First-principles data

Formula, Symmetry, Case, Theory, Remark, Result, expt.
MgZnAl4O8, R3m, "F substituting for O (next to 2 Al, 1 Mg and 1 Zn), 1 in 16", DFT (r2SCAN), -, calculated largest energy gap near the Fermi level 3.711 eV; calculated HOMO-LUMO gap 0.000 eV, -
Sr₃Al₂Ge₄, No. 12, "Tl_Al, site fraction 1/6", M08-HX, doubtful, calculated largest energy gap near the Fermi level 0.855 eV; calculated HOMO-LUMO gap 0.855 eV, -
ordered Ge₀.₆Si₀.₄, No. 44, -, hybrid DFT (HSE06), -, calculated largest energy gap near the Fermi level 0.909 eV; calculated HOMO-LUMO gap 0.909 eV, "Ge0.6Si0.4 (alloy, amorphous): optical gap = 1.41 eV (film, hydrogenated alloy)"
stannite Cu₂ZnGeSe₄, No. 121, -, HISS, doubtful, calculated largest energy gap near the Fermi level 1.424 eV, "Cu2ZnGeSe4 (I-4): band gap = 1.38 eV (powder, diffuse reflectance)"
BeZn₃Se₄, No. 215, "Sb_Zn, site fraction 1/12", hybrid DFT (HSE06), doubtful, calculated largest energy gap near the Fermi level 1.052 eV, -
Al₂Ti₂GeO₉, No. 12, "F_O (site 1 of 7), site fraction 1/18", HISS, doubtful: the cell isn't fully relaxed, calculated largest energy gap near the Fermi level 2.576 eV; calculated HOMO-LUMO gap 2.576 eV; M_tot per cell 1 μB; maximum site-projected spin moment 0.722 μB, -
BaGa2B2O7, Cmcm, -, DSH, -, calculated largest energy gap near the Fermi level 8.055 eV; calculated HOMO-LUMO gap 8.055 eV, -
KCuH₂, No. 12, -, hybrid DFT (HSE06), -, calculated largest energy gap near the Fermi level 2.240 eV; calculated HOMO-LUMO gap 2.240 eV, -
Ga₆AlP₂As₅, No. 8, -, r2SCAN+D3(BJ), -, calculated largest energy gap near the Fermi level 1.609 eV; calculated HOMO-LUMO gap 1.609 eV, -
ordered Ga₀.₇₅Al₀.₂₅P, No. 24, "Vac_P⁰ (next to 4 Ga), 32-atom host supercell", r2SCANh, doubtful, calculated largest energy gap near the Fermi level 0.499 eV; M_tot per cell 1 μB, -
NaYPO₄F, No. 12, -, DD-RSH-CAM, -, calculated largest energy gap near the Fermi level 10.07 eV; calculated HOMO-LUMO gap 10.07 eV, -
ordered Ga₀.₇₅Al₀.₂₅N, No. 121, "Ga_Al⁰, 32-atom host supercell", DFT (r2SCAN), -, calculated largest energy gap near the Fermi level 2.638 eV; calculated HOMO-LUMO gap 2.638 eV, "Ga0.75Al0.25N (alloy, amorphous): optical gap = 4.1 eV (film, from transmission cutoff near 300 nm, UV-visible transmission)"
KTaO3, Pm-3m, "P substituting for O, 1 in 24", hybrid DFT (HSE06), doubtful, calculated largest energy gap near the Fermi level 1.115 eV, "undoped KTaO3 (perovskite, Pm-3m): band gap = 3.5 eV (approximate)"
SnGe₂Si₉, No. 8, "Ga_Sn, site fraction 1/4", hybrid DFT (HSE06), "doubtful: the k-mesh, or the interpolation on it, may be too coarse", calculated largest energy gap near the Fermi level 0.675 eV, -
Ag₃TaSe₂Te₂, No. 35, "Vac_Ta⁰, 32-atom host supercell", HISS, "doubtful: the moment doesn't fit the electron count, so bands are partly filled on this k-mesh", calculated largest energy gap near the Fermi level 0.975 eV; calculated HOMO-LUMO gap 0.000 eV; M_tot per cell 2.252 μB; maximum site-projected spin moment 0.564 μB, -
InWO₄F, No. 12, "Vac_O⁰ (site 1 of 3), 42-atom host supercell", mBEEF, -, calculated largest energy gap near the Fermi level 3.311 eV; calculated HOMO-LUMO gap 3.311 eV, -
GaAlCl4, P21/c, "O substituting for Cl (site 2 of 4), 1 in 16", hybrid DFT (HSE06), -, calculated largest energy gap near the Fermi level 2.501 eV; calculated HOMO-LUMO gap 1.799 eV; M_tot per cell 1 μB, -
Na₂NiVF₇, No. 74, "Va_V⁰, 44-atom host supercell", DFT (r2SCAN), not the ground state; doubtful, calculated largest energy gap near the Fermi level 0.570 eV, -
Ir₂S₃, No. 60, -, optB88-vdW, -, calculated largest energy gap near the Fermi level 0.850 eV; calculated HOMO-LUMO gap 0.850 eV, -
Cd5ZnSe2Te4, P3m1, "As substituting for Te (site 2 of 4), 1 in 16", r2SCAN0, "doubtful: a missing or small moment may come from starting with too little spin, or none", calculated largest energy gap near the Fermi level 1.349 eV; M_tot per cell 0.000 μB; maximum site-projected spin moment 0.000 μB, -
HfSnO₄, No. 47, "Bi_Hf (site 2 of 2), site fraction 1/4", hybrid DFT (HSE06), "doubtful: the run may have ended in a false, metastable or unconverged electronic or spin state", calculated largest energy gap near the Fermi level 1.487 eV; M_tot per cell 0.000 μB; maximum site-projected spin moment 0.000 μB, -
Sb₂STe₂, No. 8, "Vac_S⁰ (6-fold site), 30-atom host supercell", r2SCANh, doubtful, calculated largest energy gap near the Fermi level 0.225 eV; calculated HOMO-LUMO gap 0.225 eV, -
thortveitite (Sc₂Si₂O₇), No. 12, "Ru_Sc, site fraction 1/8", DFT (PBEsol), doubtful, calculated largest energy gap near the Fermi level 1.598 eV, -
SrAgP, P63/mmc, -, hybrid DFT (HSE06), -, calculated largest energy gap near the Fermi level 0.986 eV; calculated HOMO-LUMO gap 0.986 eV, -